{"formula": "Cu₂Sn₃", "sg": "P6₃/mmc, No. 194", "xc": "HSE06", "remark": "doubtful: it includes the strain energy of another functional's geometry", "enthalpy of formation [eV per atom]": 0.04}
{"formula": "WRu2Ga", "sg": "P4/mmm", "case": "(110) surface, 6.3 Å film", "xc": "TM", "work function Φ [eV]": 4.84}
{"formula": "K₂NaBP₂", "sg": "C2/m, No. 12", "case": "Ba_K (6-fold site), sublattice concentration 1/12", "xc": "LDA", "remark": "doubtful: the moment doesn't fit the electron count, so bands are partly filled on this k-mesh", "calculated maximum gap around the Fermi energy [eV]": 1.574, "calculated occupied-unoccupied gap [eV]": 0.000}
{"formula": "BaSr₃O₈", "sg": "Fmmm, No. 69", "xc": "LDA", "remark": "doubtful: it includes the strain energy of another functional's geometry", "formation energy referenced to the Immm phases of SrO₂ and BaO₂ [meV per atom]": 9.150}
{"formula": "Na₅HCl₄", "sg": "I4/mmm, No. 139", "case": "(100) surface plane, 5.9 Å thick layer", "xc": "HISS", "ionization potential (IP) [eV]": 5.65}
{"formula": "Rh₂CuGe", "sg": "Fm3̄m, No. 225", "xc": "HISS", "near-Fermi-level density of states (DOS, window half-width ≈ 0.4 eV) [states/eV per atom]": 0.247}
{"formula": "MgTe", "sg": "F-43m", "case": "Ge substituting for Te, 1 in 16", "xc": "AM05", "M_tot per cell [μ_B]": 1.999, "largest on-site spin moment [μ_B]": 0.531}
{"formula": "GaAl₅P₃As₃", "sg": "Pm, No. 6", "case": "V_As⁰ (site 1 of 3), periodic cell with 24 atoms", "xc": "PBE0-1/3", "calculated occupied-unoccupied gap [eV]": 0.000}
{"formula": "K₂BaCd₂Te₄", "sg": "P1̄, No. 2", "xc": "HSE06", "calculated maximum gap around the Fermi energy [eV]": 2.025, "calculated occupied-unoccupied gap [eV]": 2.025}
{"formula": "chalcopyrite cadmium germanium diarsenide", "sg": "I4̄2d, No. 122", "case": "Ni_Cd, sublattice concentration 1/8", "xc": "HSE06", "remark": "doubtful: the moment doesn't fit the electron count, so bands are partly filled on this k-mesh", "calculated occupied-unoccupied gap [eV]": 0.000, "M_tot per cell [μ_B]": 1.75, "largest on-site spin moment [μ_B]": 1.080}
{"formula": "LaMn₄Al₈", "sg": "C2/m, No. 12", "case": "Pb_Al (10-fold site), sublattice concentration 1/16", "xc": "PET-OMat-S (machine-learned potential)", "remark": "not the ground state", "substitution energy [eV]": 1.70}
{"formula": "SrMgCu₂Si₂", "sg": "P3̄m1, No. 164", "case": "Ag_Mg, sublattice concentration 1/4", "xc": "PBEsol", "substitution energy [eV]": 0.72}
{"formula": "HfSn₄S₆Se₄", "sg": "P3m1, No. 156", "case": "V_Se⁰ (site 3 of 4), 45 atoms per supercell, pure elements as reference", "xc": "r²SCAN+rVV10", "remark": "doubtful: it includes the strain energy of another functional's geometry", "defect formation energy [eV]": 1.63}
{"formula": "CrPd5Te", "sg": "P4/mmm", "case": "neutral Pd-on-Te antisite, 28-atom cell", "xc": "r2SCAN", "remark": "not the ground state", "average outward breathing displacement of the defect's nearest neighbours [Å]": 0.012, "maximum atomic displacement in the host lattice [Å]": 0.025}
{"formula": "cubic barium silicide", "case": "N_Si, doped with 12.5% nitrogen", "xc": "r2SCAN", "length of lattice vector a [Å]": 6.588, "average nearest-neighbor distance at the 3-coordinate dopant site [Å]": 1.994, "volumetric strain based on volume per atom [%]": -6.655}
{"formula": "SrTaNO₂", "sg": "Ima2, No. 46", "xc": "PBEsol", "mean atomic volume [Å^3/atom]": 13.0}
{"formula": "SnTe2", "sg": "P-3m1", "case": "(0001) surface, 22.8 Å film", "xc": "HISS", "remark": "doubtful: it includes the strain energy of another functional's geometry", "surface formation energy [J/m²]": 0.01}
{"formula": "Cd₇HgS₆Te₂", "sg": "P3m1, No. 156", "case": "V_Te⁰ (site 2 of 2), periodic cell with 48 atoms", "xc": "vdW-DF-cx", "calculated occupied-unoccupied gap [eV]": 0.000}
{"formula": "YbSn3", "sg": "Pm-3m", "xc": "r2SCAN", "mean atomic volume [Å^3/atom]": 25.6, "lab value": "volume 25.68 Å³/atom (diffraction)"}
{"formula": "Ti6CoSe2", "sg": "P-62m", "xc": "PBEsol", "K_0 [GPa]": 150}
{"formula": "ZrIrAs", "sg": "P6̄m2, No. 187", "xc": "rMS-RPBEl", "remark": "doubtful: it includes the strain energy of another functional's geometry", "enthalpy of formation [eV per atom]": -0.89}
{"formula": "molybdenite (molybdenum(IV) sulfide)", "sg": "P6₃/mmc, No. 194", "case": "Cu_Mo, doped with 25% copper", "xc": "DD-PBE0", "calculated occupied-unoccupied gap [eV]": 0.000}
{"formula": "Ge2SiC", "sg": "R3m", "case": "Ga substituting for Si (next to 3 C and 1 Si), 25% Ga", "xc": "r2SCAN", "length of lattice vector a [Å]": 3.582, "cell parameter along the c axis [Å]": 36.76, "average nearest-neighbor distance at the 4-coordinate dopant site [Å]": 2.255, "volumetric strain based on volume per atom [%]": 1.999}
{"formula": "MgNiSi", "sg": "Pnma", "case": "Cu substituting for Ni, 1 in 8", "xc": "rVV10", "near-Fermi-level density of states (DOS, window half-width ≈ 0.4 eV) [states/eV per atom]": 0.371}